Computed values

Task: estimate the DFT (PBE) result for a (11-20) slab of IrMo (P-6m2, #187) (9.6 Å thick layer) (remark: doubtful: it includes the strain energy of another functional's geometry).
Answer: surface energy 2.99 J m⁻²

Task: estimate the DFT (PBE) result for Si<sub>4</sub>GeC<sub>3</sub> (P-43m, #215).
Answer: lattice parameter along the a axis 4.699 angstrom

Q: What does DFT (PBEsol) give for a (10-10) slab of cinnabar mercury telluride (5.2 Å thick layer)?
A: The surface energy is 0.40 J m⁻².

Experimentally, SnS (Pnma) has an electron affinity of 3.65 eV (single crystal, 300 K, XPS and IPES).
Task: estimate the r2SCAN meta-GGA result for the (010) surface of SnS (Pnma) (6.0 Å film).
Answer: CBM depth below vacuum 4.26 eV

Q: What does revTPSS give for a neutral Cs vacancy defect (v<sub>Cs</sub>) in cesium calcium hydride (R-3m, #166) (45-atom supercell, -1% in-plane biaxial strain, (111)-oriented in the ordered crystal's frame)?
A: The largest atomic spin magnetic moment is 0.019 μ_B.

Q: What does DFT-LDA give for the (101) surface of ε-TiH2 (I4/mmm) (10.1 Å film)?
A: The workfunction is 4.48 eV.

Q: What does HSE06@PBE give for a (010) slab of Al<sub>4</sub>GaSb<sub>5</sub> (Imm2, #44) (10.9 Å thick layer)?
A: The CBM depth below vacuum is 3.93 eV.

In experiments on InSe (layered, R3m), the electron affinity is 4.45 eV (few layers).
Task: estimate the HSE06@PBE result for an isolated sheet of epsilon-indium monoselenide (2 ML).
Answer: CBM depth below vacuum 4.33 eV

Task: estimate the DFT (PBEsol) result for a Mn atom occupying a Ga lattice site (Mn<sub>Ga</sub>) (site 1 of 4) in Ga<sub>2</sub>InN<sub>3</sub> (P3m1, #156) (1/12 substitution) (remark: doubtful: the moment doesn't fit the electron count, so bands are partly filled on this k-mesh).
Answer: net spin magnetization integrated over the cell 3.87 μ_B and largest atomic spin magnetic moment 3.387 μ_B

Task: estimate the MACE-MPA-0 (machine-learned potential) result for a neutral Mg vacancy defect (v<sub>Mg</sub>) (site 2 of 2) in FeMg<sub>3</sub>B<sub>8</sub> (Cmmm, #65) (24-atom simulation cell, with respect to the elemental phases).
Answer: formation energy 2.04 eV

Q: What does DFT (PBE) give for a Se atom occupying a Te lattice site (Se<sub>Te</sub>) in rock salt lead telluride (Fm-3m, #225) (1/16 substitution) (remark: doubtful)?
A: The substitution energy is -0.18 eV.

Task: estimate the PET-OMat-S (machine-learned potential) result for a neutral Ga antisite on the In site (Ga<sub>In</sub>) (next to 2 As and 2 P) in Ga<sub>4</sub>In<sub>2</sub>P<sub>5</sub>As (Pm, #6) (24-atom simulation cell, with respect to the elemental phases).
Answer: formation energy -0.44 eV

Q: What does r2SCAN+rVV10 give for Bi substituting for Hf in HfTiTe4 (P-3m1) (1 in 4)?
A: The substitution energy is 3.30 eV.

Task: estimate the HSE06@PBE result for Cd<sub>2</sub>SeTe (P3m1, #156).
Answer: calculated band gap 0.88 eV

Q: What does SevenNet-l3i5 (machine-learned potential) give for Y<sub>4</sub>As<sub>2</sub>S<sub>3</sub> (P-6m2, #187)?
A: The volume is 25.7 Å^3/atom.

Q: What does DFT-LDA give for In3PAs2 (Imm2)?
A: The incompressibility is 64 GPa.

Q: What does DFT (PBE) give for KRbNO8Br (F222)?
A: The lattice parameter along the a axis is 7.709 angstrom, the lattice parameter b is 7.710 angstrom, the unit cell dimension c is 14.04 angstrom, the calculated density is 2.758 g/cm^3, the mean nearest-neighbour distance is 1.761 angstrom and the mean Rb–neighbor distance (12 nearest neighbors) is 3.180 angstrom.

Task: estimate the DFT (PBE) result for a (001) slab of B1 hafnium nitride (13.6 Å thick layer).
Answer: D(E) averaged from about 0.2 eV below to about 0.2 eV above E<sub>F</sub> 0.283 states/eV per atom

Task: estimate the DFT (PBEsol) result for a (010) slab of NiCoB<sub>2</sub> (Amm2, #38) (5.7 Å thick layer).
Answer: workfunction 5.02 eV

Task: estimate the r2SCAN+D4 result for a sheet of Bi4Sb2Te9.
Answer: CBM depth below vacuum 4.36 eV

Q: What does r2SCAN meta-GGA give for a (11-20) slab of CuPt-ordered AlGaAs<sub>2</sub> (10.0 Å thick layer) (remark: doubtful: it includes the strain energy of another functional's geometry)?
A: The surface energy is 0.81 J m⁻².

Task: estimate the r2SCAN+rVV10 result for the (10-10) surface of 2H-SiC (P63mc) (13.4 Å film, hydrogen-capped).
Answer: ionization energy 5.14 eV

Task: estimate the r2SCAN meta-GGA result for a (11-20) slab of In<sub>2</sub>AsSb (P3m1, #156) (8.9 Å thick layer).
Answer: ionization energy 5.13 eV

Task: estimate the r2SCAN meta-GGA result for a (101) slab of manganese distannide (I4/mcm, #140) (10.3 Å thick layer).
Answer: D(E) averaged from about 0.2 eV below to about 0.2 eV above E<sub>F</sub> 0.580 states/eV per atom, degree of spin polarisation around E<sub>F</sub> -32.00 % and largest atomic spin magnetic moment 3.472 μ_B